Calculated properties

Formula, Symmetry, Case, Functional, V/N [A^3/atom], experiment
alpha-PbBiVO5, -, -, GGA-PBEsol, 16, -
ZrTeSe2S2, "P-1, triclinic", -, LDA, 24, -
Lu2Al2GaN5, R-3m, -2.4% uniaxial strain along [1-100], PET-OMAD-S (machine-learned potential), 10, -
zincblende cadmium telluride, "F-43m, cubic", uniaxial strain ε = +3% along [110], SCAN+rVV10, 35, unstrained CdTe (F-43m): volume 34.01 Å³/atom (diffraction)
CoPt3, "Pm-3m, cubic", under biaxial strain of +1.5% in the (001) plane, r²SCAN, 15, unstrained CoPt3 (Pm-3m): volume 14.06 Å³/atom (diffraction)
IrPdCuGa, "F-43m, cubic", -, r²SCAN, 13, -
ZrSn2Te6, C2/m, -, rVV10, 33, -
CdZn4S3Te2, "Imm2, orthorhombic", -, GGA-PBEsol, 24, -
PtS (platinum(II) sulfide), "R3m, rhombohedral", -, HSE, 17, PtS (P42/mmc): volume 18.36 Å³/atom (diffraction)
Li2CdSiSe4, "I-4, tetragonal", -, PET-MAD-S 1.6 (machine-learned potential), 24, -
Ti6SnPb, "Amm2, orthorhombic", -, MACE-MPA-0 (machine-learned potential), 18, -
Ti3Mg2, "R-3m, rhombohedral", under biaxial strain of -1.6% in the (0001) plane, r²SCAN, 19, -